Simulation summary

| Crystal | Symmetry | System | experiment | Method | Remark | Result |
|---|---|---|---|---|---|---|
| rhombohedral GaAlO3 (gallium aluminum oxide) | No. 160 | - | GaAlO3 (alloy, R-3c): band gap = 6.45 eV (film, XPS energy-loss onset) | HSE06@PBE | - | calculated smallest direct gap 3.645 eV |
| rutile SnO2 | - | +1.5% biaxial strain in the (001) plane | - | rigid-ion Morse (force field) | - | energy relative to the unstrained structure 6.703 meV atom⁻¹; average in-plane stress (tensile positive) 5.826 GPa |
| B1 ZrC | - | at 4 GPa | ZrC (Fm-3m) at ambient pressure: volume = 12.98 Å³/atom (298 K, diffraction) | PBEsol | - | atomic volume 12.5 Å3/atom |
| epsilon-TaN | No. 189 | - | - | r2SCAN | - | ΔE relative to the WC-type structure -21.28 meV atom⁻¹ |
| hexagonal RhAl intermetallic | No. 194 | - | - | rev-vdW-DF2 | - | density of states within about 0.2 eV of the Fermi energy 0.707 states/eV per atom; Fermi-surface average of vF 4.857 10⁵ m/s |
| β-MoB2 | No. 166 | +0.5% biaxial strain in the (0001) plane | unstrained MoB2 (hexagonal, P6/mmm): resistivity = 45 μΩ cm; unstrained MoB2 (phase not stated): resistivity = 45 μΩ cm (293 K) | PBEsol | - | phonon resistivity ρph perpendicular to c at T = 300 K 12.91 μΩ·cm; phonon-limited resistivity along the c axis at 300 K 6.279 μΩ·cm; λe-ph 0.376; mean free path of electrons at 300 K 9.880 nm |
| tetragonal TiSiO4 | No. 119 | -1.2% uniaxial strain along [110] | - | PET-OMat-S (machine-learned potential) | - | atomic volume 10.3 Å3/atom |
| rhombohedral B2AsSb | No. 160 | +1.5% uniaxial strain along [0001], other dimensions held | - | RPBE | - | effective mass of electrons 0.31 m₀ |
| tetragonal TaNbP2 (tantalum niobium phosphide) | No. 123 | - | - | PBE | - | density of states within about 0.2 eV of the Fermi energy 0.707 states/eV per atom |
| calcite-type ScBO3 | - | at 4.5 GPa | - | PBEsol | doubtful | orientationally averaged effective hole mass (harmonic average) 1.588 m₀ |
| D022 NbPd3 | - | - | - | PET-OMAD-S (machine-learned potential) | - | GH 88.20 GPa; polycrystalline Young's modulus (Hill) 231.9 GPa; c11 285.8 GPa; c12 175.1 GPa; c13 163.6 GPa; c33 301.2 GPa |
| tetragonal HfZr3N4 (hafnium zirconium nitride) | No. 123 | - | - | PBEsol | - | B0 273 GPa |
| tetragonal Al4P3As | No. 115 | on the lattice of Ga4P3As | - | LDA | - | average ε∞ 8.666; n_avg (long-wavelength limit, mean over directions) 2.944 |
| zinc-blende InP | F-43m | -1.5% biaxial strain in the (111) plane | unstrained InP (sphalerite, F-43m): band gap = 1.35 eV (at Γ) | GW (G0W0 from PBEsol) | - | calculated E_gap 1.22 eV |
| AlB2-type MgB2 | P6/mmm | - | shear modulus = 115.3 GPa (ceramic, resonant ultrasound spectroscopy), Young's modulus = 273.5 GPa (ceramic, resonant ultrasound spectroscopy) | PET-OMAD-S (machine-learned potential) | - | GH 121.8 GPa; polycrystalline Young's modulus (Hill) 288.7 GPa; c11 442.8 GPa; c12 77.37 GPa; c13 16.40 GPa; c33 305.5 GPa |
| tetragonal InGaN2 (indium gallium nitride) | No. 115 | -1% biaxial strain in the (110) plane | - | PBEsol | - | strain perpendicular to the (110) plane 1.204 % |
| vacancy-ordered double perovskite Cs2TeI6 | - | - | - | HSE06@PBE | - | calculated smallest direct gap 2.154 eV |
| NiAs-type ScTe | P63/mmc | +1.2% uniaxial strain along [0001] | - | MACE-MPA-0 (machine-learned potential) | - | atomic volume 25.6 Å3/atom |
| CuPt-ordered InGaP2 | R3m | - | - | PBEsol | - | atomic volume 22.7 Å3/atom |
| rock-salt YSb | - | - | a = 6.163 Å (rock salt, powder XRD refinement), density = 5.97 g/cm³ (298 K) | PBEsol | - | lattice parameter a 6.119 Å; density 6.106 g/cm³; average nearest-neighbour interatomic distance 3.060 Å; average distance d_avg from Sb to the 6 nearest atoms 3.060 Å |
| cubic WV2Ru intermetallic | No. 225 | - | - | PBEsol | - | atomic volume 13.6 Å3/atom |
| rock-salt CaSe | No. 225 | +2.4% biaxial strain in the (001) plane | unstrained CaSe (Fm-3m): bulk modulus = 51 GPa (equation of state) | PBEsol | - | B0 44 GPa |
| B2 TiRu | Pm-3m | - | - | PBEsol | - | density of states within about 0.2 eV of the Fermi energy 0.262 states/eV per atom; Fermi-surface average of vF 6.898 10⁵ m/s; free-carrier plasma energy averaged over all directions 4.962 eV; ρ0λ averaged over transport directions 14.56 10⁻¹⁶ Ω m² |
| wurtzite AlN | - | -1% biaxial strain in the (0001) plane | - | PBE+D3(BJ) | - | orientationally averaged effective hole mass (harmonic average) 0.781 m₀; energy relative to the unstrained structure 3.150 meV atom⁻¹; average in-plane stress (tensile positive) -4.800 GPa |